Calculated properties

Within HSE06 hybrid DFT, trigonal Sc2In3YN6 [No. 156] is found to have a theoretical minimum vertical band gap of 2.539 eV.

triclinic C4H5PO4S [No. 2] was studied in HSE06+D3(BJ), where its theoretical minimum vertical band gap equals 4.079 eV.

orthorhombic MgFe2O4 [No. 74] was studied in HSE06 hybrid DFT, where its theoretical minimum vertical band gap equals 2.718 eV, its isotropic shear modulus μ (Hill approximation) equals 86.14 GPa, its Young's modulus E in the Hill approximation equals 224.0 GPa, its maximum site-projected spin moment equals 4.111 μB, its polycrystalline Poisson's ratio ν (Hill average) equals 0.300 and its longitudinal wave speed c_L in a polycrystal equals 8.147 km s⁻¹. As measured, MgFe2O4 (alloy, Fd-3m) has a shear modulus of 80.1 GPa (ultrasonics at 300 MPa). As measured, MgFe2O4 (spinel, Fd-3m) has an ordered moment of 2.48 μB (for Fe, Fe3+ on octahedral B site, 14 mol% Mg on A sites, neutron diffraction).

rhombohedral BaAl2ZrO6 [No. 155] was studied in DFT-LDA, where its theoretical minimum vertical band gap equals 3.071 eV.

Within SCAN0, orthorhombic Sr3NbN3 [No. 63] (on the lattice of Ca3NbN3) is found to have a theoretical minimum vertical band gap of 2.901 eV.

monoclinic B5N3As2 [No. 8] (-2% biaxial strain in the (001) plane) was studied in GFN1-xTB (tight binding), where its theoretical minimum vertical band gap equals 2.389 eV.

hexagonal LaF3 [No. 194] (+1% uniaxial strain along [0001]) was studied in GW (G0W0@PBEsol), where its theoretical minimum vertical band gap equals 10.76 eV and its median photon energy of the optical transitions equals 16.20 eV. In the lab, unstrained LaF3 (P-3c1) shows a band gap of 10.0 eV (approximate).

Na6PO5Br [F-43m] was studied in HSE06 hybrid DFT, where its theoretical minimum vertical band gap equals 3.996 eV.

Within QSGW, orthorhombic CsMg3ZnPAs2 [No. 25] (-1.5% biaxial strain in the (010) plane) is found to have a theoretical minimum vertical band gap of 1.948 eV and a median photon energy of the optical transitions of 5.167 eV.

Within PBE0, AgNbO3 [C2/m] is found to have a theoretical minimum vertical band gap of 4.326 eV and a median photon energy of the optical transitions of 9.131 eV. Experiment gives AgNbO3 (Pbcm) an optical gap of 2.8 eV (roughly, at an unstated temperature, by optical absorption, on a polycrystal).

Within HSE06 hybrid DFT, post-perovskite MgGeO3 [Cmcm] (at 2 GPa) is found to have a theoretical minimum vertical band gap of 4.946 eV. In experiments on MgGeO3 (Pbca) at ambient pressure, the optical gap is 5.68 eV (polycrystal, 295 K, diffuse reflectance).

Within CAM-B3LYP, orthorhombic KAgO2 [No. 47] is found to have a theoretical minimum vertical band gap of 5.998 eV.

Within r2SCAN+D3(BJ), triclinic C10H12N2O8Se2 [No. 2] is found to have a theoretical minimum vertical band gap of 3.890 eV.

Within PBE0-1/3, Mg2Cd2HgTe5 [Cm] (+2% biaxial strain in the (001) plane) is found to have a theoretical minimum vertical band gap of 2.631 eV.

triclinic C8H10ClNO [No. 2] was studied in HSE06+D3, where its theoretical minimum vertical band gap equals 3.986 eV.

Within HSE06 hybrid DFT, Mg2HgZnTe4 [Cm] is found to have a theoretical minimum vertical band gap of 1.752 eV and a m_h* (harmonic average over directions) of 0.383 mₑ.

Within HSE06 hybrid DFT, monoclinic CoI3 [No. 12] is found to have a theoretical minimum vertical band gap of 1.710 eV.

Hf3Se4Te2 [C2/m] (at 0.5 GPa) was studied in r2SCAN+D3(BJ), where its theoretical minimum vertical band gap equals 0.487 eV.

triclinic C23H12F3NO6Se4 [No. 2] (on the lattice of C23H12F3NO6S4) was studied in DSH, where its theoretical minimum vertical band gap equals 2.775 eV.

rhombohedral ScAl3N4 [No. 160] (-2.25% biaxial strain in the (11-20) plane, other dimensions held) was studied in r2SCAN meta-GGA, where its theoretical minimum vertical band gap equals 3.704 eV.

Within HSE06 hybrid DFT, trigonal Ag2ClI [No. 156] (+1.5% uniaxial strain along [11-20]) is found to have a theoretical minimum vertical band gap of 1.645 eV.

Within mTASK, Mg2SnSiAs4 [I-4] is found to have a theoretical minimum vertical band gap of 2.509 eV.

Within DFT (PBEsol), monoclinic BaHfSb2O8 [No. 12] (on the lattice of BaHfAs2O8) is found to have a theoretical minimum vertical band gap of 2.233 eV.

Within HSE06 hybrid DFT, orthorhombic AlGaS2Te [No. 25] is found to have a theoretical minimum vertical band gap of 3.321 eV and a m_h* (harmonic average over directions) of 2.015 mₑ.

rhombohedral MgGa2HfO6 [No. 146] was studied in HSE06 hybrid DFT, where its theoretical minimum vertical band gap equals 5.498 eV.

Within CAM-B3LYP, monoclinic C10H10I4N2Zn [No. 14] is found to have a theoretical minimum vertical band gap of 4.850 eV.

zinc-blende BeS [No. 216] (+2% biaxial strain in the (001) plane) was studied in LDA (VWN), where its theoretical minimum vertical band gap equals 5.327 eV.

Within WC, rhombohedral GaAl3As4 [No. 160] (-2% biaxial strain in the (0001) plane) is found to have a theoretical minimum vertical band gap of 1.338 eV. In the lab, unstrained Ga0.25Al0.75As (alloy, F-43m) shows a smallest direct gap of 2.42 eV (300 K, Schottky barrier photoresponse).

orthorhombic BaSi2 [No. 62] (at 8 GPa) was studied in sX-LDA, where its theoretical minimum vertical band gap equals 0.785 eV. Experiment gives BaSi2 (Pnma) a smallest direct gap of 1.39 eV (film, 500 nm, 295 K, direct absorption edge from photocurrent spectrum).

Within HSE06 hybrid DFT, hexagonal CaCdOS [No. 186] is found to have a theoretical minimum vertical band gap of 2.836 eV.

cubic Li2MgSi [No. 216] was studied in PBEsol0, where its theoretical minimum vertical band gap equals 3.273 eV.

rhombohedral Cd3Zn2Se2Te3 [No. 160] was studied in TASK, where its theoretical minimum vertical band gap equals 1.601 eV.